CoGaNiTa (space group P4/nmm, No. 129); HSE12s; calculated Eg 0.00 eV
Bi2SeSr4 (space group I4/mmm, No. 139); TM; calculated Eg 0.29 eV
MoO6Sr3 (space group C2/m, No. 12), -2.25% axial strain along [010] at fixed cross-section; GW (G0W0 from r²SCAN); calculated Eg 3.94 eV
La4PSe3 (space group I4/mmm); optPBE-vdW; calculated Eg 0.00 eV
1T-Se2Ti (space group P-3m1, No. 164), +1.5% axial strain along [11-20] at fixed cross-section; r²SCAN+D3(BJ); calculated Eg 0.00 eV; vs measured: unstrained Se2Ti (1T, normal state (1x1x1), P-3m1): band gap 0.07 eV (300 K, earlier equilibrium experiments)
Au4Cu3Li (space group I4/mmm); HSE06; calculated Eg 0.00 eV
GaIn4N6Y (space group P3, No. 143); HSE06@PBE; calculated Eg 1.58 eV
ordered Hg0.25Cd0.75Te (space group R3m, No. 160); HSE06; calculated Eg 0.91 eV; vs measured: Hg0.25Cd0.75Te (alloy, F-43m): optical gap 1.03 eV (film, electrodeposited, annealed at 300 C, optical absorption)
Br6ITl (space group R-3m, No. 166); HSE06; calculated Eg 1.90 eV
AlCl6Co (space group C2/m, No. 12); rev-vdW-DF2; calculated Eg 1.21 eV
Ge2Hf2O10Ti (space group R3m, No. 160); GGA-PBEsol; calculated Eg 1.56 eV
GeSc4Se7 (space group P-3m1, No. 164); HSE06; calculated Eg 1.63 eV
AlIn2Se3 (space group P1, No. 1), uniaxial [010] strain of +1.2%; evGW0@r²SCAN; calculated Eg 2.09 eV
CsN4RbV2 (space group F-43m, No. 216); HSE06; calculated Eg 1.27 eV
CrO8SiY2 (space group I-4, No. 82), at 4 GPa; revPBE0; calculated Eg 2.78 eV
PdTa (space group P4/nmm, No. 129); HSE06; calculated Eg 0.00 eV
SrPb4Se4S (space group Immm), -2% biaxial strain in the (100) plane; AK13; calculated Eg 1.68 eV
BaPtS3 (space group P63/mmc, No. 194); GW (G0W0 from r²SCAN); calculated Eg 1.81 eV
La2SbSe (space group Fd-3m, No. 227), (001)-plane biaxial strain: +2.4%; r²SCAN+rVV10; calculated Eg 0.00 eV
C20H18 (space group C2, No. 5), at 3 GPa; r²SCAN+D3(BJ); calculated Eg 2.87 eV
C20F18 (space group C2, No. 5); DSH; calculated Eg 6.60 eV
F2OSe (space group P21/m, No. 11); HSE06+D3; calculated Eg 5.76 eV
CmCl3 (space group P63/m); LDA+U+SOC; calculated Eg 3.93 eV
tetragonal O4SrW, +4.5% [001]/[100] shear strain; vdW-DF; calculated Eg 4.23 eV
Fe2Ni2Pt3 (space group Cm, No. 8); LDA; calculated Eg 0.00 eV
Rh5Ta3 (space group Cmmm, No. 65), (010)-plane biaxial strain: -2.4%; mBEEF; calculated Eg 0.00 eV
B1 OSr, (110)-plane biaxial strain: +2%; optB86b-vdW; calculated Eg 3.21 eV; vs measured: unstrained OSr (Fm-3m): band gap 5.7 eV
Au2Ge7La4Ni6Si (space group I-42m, No. 121), (001)-plane biaxial strain: +2%; HSE06; calculated Eg 0.00 eV
LaIrPb2 (space group Cmcm); HISS; calculated Eg 0.00 eV
In2Pu (space group Cmmm, No. 65); HSEsol (remark: not the ground state); calculated Eg 0.00 eV
Ag2MgSe4Sn (space group I-42m, No. 121), (110)-plane biaxial strain: -1.5%; HSE06; calculated Eg 1.04 eV
Ni3Te4 (space group R-3m, No. 166), at 10 GPa; HISS; calculated Eg 0.00 eV